{"compound": "monoclinic PtGeF8", "space_group": "Pc, No. 7", "system": "NSP calculation", "method": "r²SCAN+rVV10", "formation energy from the elements [eV/atom]": -2.02}
{"compound": "cubic ErMn7O12", "space_group": "Im-3, No. 204", "method": "r²SCAN+U", "remark": "4f moments left out", "magnetic moment [μB/atom]": 1.40}
{"compound": "La2Ni2Se5", "space_group": "C2", "method": "r²SCAN+rVV10", "ρ [g/cm3]": 6.69, "energy relative to competing phases [meV per atom]": 77, "cohesive energy [eV/atom]": 4.92, "total density of states (TDOS) at E_F [per eV per atom]": 0.25}
{"compound": "rhombohedral CdGaAsO", "space_group": "R3, No. 146", "method": "r²SCAN+rVV10", "magnetic moment [μB/atom]": 0.00}
{"compound": "trigonal GaSn2Sb(10-12) surface", "space_group": "P3m1, No. 156", "method": "r²SCAN+rVV10", "surface formation energy [J m-2]": 0.68}
{"compound": "cubic YIrB", "space_group": "P213, No. 198", "method": "the learned potential PET-MAD, at its own relaxed structure and not DFT's", "volume after relaxation with a machine learning potential [Å³/atom]": 16.34, "E_f (MLIP energies, MLIP-relaxed geometries) [eV/atom]": -0.820, "ΔE_MLIP vs. competing phases (all phases MLIP-relaxed) [meV per atom]": 3}
{"compound": "hexagonal Tb6CrTe2", "space_group": "P-62m, No. 189", "method": "r²SCAN", "bulk modulus [GPa]": 57}
{"compound": "orthorhombic SrFe5P3(001) surface", "space_group": "Cmcm, No. 63", "method": "r²SCAN", "E_vac − E_F [eV]": 3.40}
{"compound": "trigonal TiMn2C2", "space_group": "P-3m1, No. 164", "method": "r²SCAN", "ρ [g/cm3]": 5.97, "energy relative to competing phases [meV per atom]": 77, "cohesive energy [eV/atom]": 5.64, "total density of states (TDOS) at E_F [per eV per atom]": 0.36}
{"compound": "orthorhombic Ba(BF4)2(311) surface", "space_group": "Fddd, No. 70", "method": "r²SCAN", "surface formation energy [J m-2]": 0.20}
{"compound": "YCoHfN3", "space_group": "R3m", "method": "r²SCAN", "largest atomic magnetic moment [μB]": 2.13, "spontaneous magnetization [T]": 0.00, "energy of the lowest non-ferromagnetic order relative to the ferromagnetic state [meV per magnetic atom]": -70}
{"compound": "BaSe", "space_group": "Cmcm", "method": "HSE", "calculated band gap E_g [eV]": 2.58, "measured": "BaSe (NaCl type, Fm-3m): band gap 3.42 eV (single crystal, 2 K, indirect, X conduction band to Γ valence band)"}
{"compound": "In2AsN", "space_group": "P41212", "method": "r²SCAN+rVV10", "formation energy from the elements [eV/atom]": -0.10}
{"compound": "monoclinic Cu3ScO3", "space_group": "P2/c, No. 13", "method": "r²SCAN", "average volume per atom [Å³/atom]": 12.4}
{"compound": "CrFe2P3", "space_group": "P21/c", "system": "(11-1) surface", "method": "r²SCAN", "surface formation energy [J m-2]": 1.42}
{"compound": "MgPd5P4", "space_group": "P21/c", "method": "r²SCAN+rVV10", "ρ [g/cm3]": 7.19, "energy relative to competing phases [meV per atom]": 56, "cohesive energy [eV/atom]": 4.35, "total density of states (TDOS) at E_F [per eV per atom]": 0.32}
{"compound": "orthorhombic Fe2ZrS7", "space_group": "Pmn21, No. 31", "method": "r²SCAN+rVV10", "average volume per atom [Å³/atom]": 16.6}
{"compound": "Ba2MnTaO6", "space_group": "P42/mmc", "method": "r²SCAN", "bulk modulus [GPa]": 161}
{"compound": "orthorhombic BaFeTe3", "space_group": "Aea2, No. 41", "method": "r²SCAN+rVV10", "magnetic moment [μB/atom]": 0.00}
{"compound": "monoclinic tridymite (SiO2)", "space_group": "Cc, No. 9", "method": "PBE0", "average volume per atom [Å³/atom]": 15.4, "measured": "volume 14.74 Å³/atom (298 K, diffraction)"}
{"compound": "monoclinic La4Zn5P", "space_group": "P21/m, No. 11", "method": "r²SCAN", "formation energy from the elements [eV/atom]": -0.64}
{"compound": "Ni5GeO4(BO3)2", "space_group": "C2/c", "method": "r²SCAN+U", "ρ [g/cm3]": 5.46, "energy relative to competing phases [meV per atom]": 42}
{"compound": "monoclinic Sr3Y2Si3", "space_group": "Pc, No. 7", "method": "r²SCAN", "formation energy from the elements [eV/atom]": -0.59}
{"compound": "monoclinic Sr4CaSi2", "space_group": "P21/m, No. 11", "method": "r²SCAN", "formation energy from the elements [eV/atom]": -0.40}